[r2SCAN meta-GGA] Ni4RhH4 [I4/m] (remark: the magnetic order is undecided): maximum local magnetic moment = 0.34 μB, μ_0M_s = 0.29 T, Fermi-level spin polarization magnitude = 60 %, ferromagnetic stabilization energy relative to the lowest competing magnetic order = 4 meV per magnetic atom
[DFT (PBE)] Mn2NdSi2 [I4/mmm]: volume per atom = 16.5 A^3/atom; vs experiment: volume = 16.98 Å³/atom (diffraction)